Calculated properties

- Sb4S3Te3 (C2/m): PET-OMat-S (machine-learned potential) (remark: doubtful: it relaxed to a cell whose proportions differ from the given one's by over 8%) volume 31.8 Å³/atom
- Ga4Sc2AlInO12 (P1): SevenNet-0 (machine-learned potential) volume 11.8 Å³/atom
- CaAgP (P-62m): PET-MAD-S 1.6+D3(BJ) (machine-learned potential) volume 19.4 Å³/atom [expt.: volume 19.93 Å³/atom (diffraction)]
- Ge3C (P-4m2): PET-OMat-S (machine-learned potential) volume 17.3 Å³/atom
- Heusler ScCu2In: PET-MAD-S 1.6 (machine-learned potential) volume 16.0 Å³/atom [expt.: volume 16.09 Å³/atom (diffraction)]
- ordered In0.5Ga0.5Sb (P3m1): PBEsol volume 31.4 Å³/atom
- Mg2CdZn3O6 (P31m): AM05 volume 12.6 Å³/atom
- tetragonal KHF2: PBEsol volume 13.3 Å³/atom [expt.: volume 13.68 Å³/atom (diffraction)]
- ordered Ge0.25Sn0.25Si0.5O2 (P2/m): r2SCAN volume 9.2 Å³/atom
- Ti4Ta2HfVSi8 (Cmmm): PBEsol volume 14.7 Å³/atom
- ScH2Cl (P6/mmm): PET-OMat-S (machine-learned potential) volume 13.6 Å³/atom
- SrY2B2O7 (R32): PBEsol volume 18.0 Å³/atom
- AgAl4 (R-3m): EAM (force field) volume 16.6 Å³/atom
- ordered Ga0.25Sc0.25Al0.5N (Pm): PET-OMat-S (machine-learned potential) volume 11.8 Å³/atom
- Ga2PN (P-4m2): PBEsol volume 15.8 Å³/atom
- rock-salt ZrN (Fm-3m): rev-vdW-DF2 volume 12.0 Å³/atom [expt.: volume 11.99 Å³/atom (diffraction)]